LiNaBi2Te4 in Imma, Imma order with 62% unlike pairs; SevenNet-l3i5 (machine-learned potential); volume per atom 31.4 Å³ per atom
V$_{5}$Ru$_{2}$Fe in I4/mmm, uniaxially strained by +1% along [001]; PBEsol; volume per atom 12.6 Å³ per atom
Cd$_{3}$S$_{2}$Te in P6$_{3}$mc; Stillinger-Weber (force field); volume per atom 27.6 Å³ per atom
δ2-MoN, at 1.5 GPa; PBEsol; volume per atom 9.7 Å³ per atom; vs experiment: MoN (P63mc) at ambient pressure: volume = 10.01 Å³/atom (diffraction)
BaSnHf$_{2}$O$_{6}$ in Fm$\bar{3}$m; HSE06; volume per atom 14.3 Å³ per atom
HfPd in P4/nmm; PBEsol; volume per atom 17.7 Å³ per atom
ZrRhAl$_{5}$ in P4/mmm, -0.8% biaxial strain parallel to (100); SevenNet-l3i5 (machine-learned potential); volume per atom 17.3 Å³ per atom
CuAgAl$_{2}$Te$_{4}$ in Ama2; r2SCAN; volume per atom 29.3 Å³ per atom
Ge$_{6}$S$_{5}$ in C2/m; PBEsol; volume per atom 19.0 Å³ per atom
Ag$_{2}$HgGeSe$_{2}$Te$_{2}$ in P1, ordering with P1 symmetry, 50% of pairs unlike; PET-OMat-S (machine-learned potential); volume per atom 31.1 Å³ per atom
Hf4ZrRh in P4/mmm; r2SCAN; volume per atom 20.7 Å³ per atom
AgSnTlS$_{3}$ in Cmcm, +1.6% biaxial strain parallel to (001); r2SCAN; volume per atom 24.6 Å³ per atom
IrCu$_{6}$ in R$\bar{3}$m, uniaxially strained by +1% along [0001]; r2SCAN; volume per atom 12.1 Å³ per atom
W in Im-3m; r2SCAN; volume per atom 15.9 Å³ per atom; vs experiment: volume = 15.85 Å³/atom (diffraction)
Mg$_{2}$TiO$_{4}$ in I$\bar{4}$2d; PBEsol; volume per atom 12.6 Å³ per atom
ordered Zr$_{0.5}$Ti$_{0.5}$O$_{2}$ in I4$_{1}$md, at 3 GPa; PET-OMAD-S+D3(BJ) (machine-learned potential); volume per atom 11.2 Å³ per atom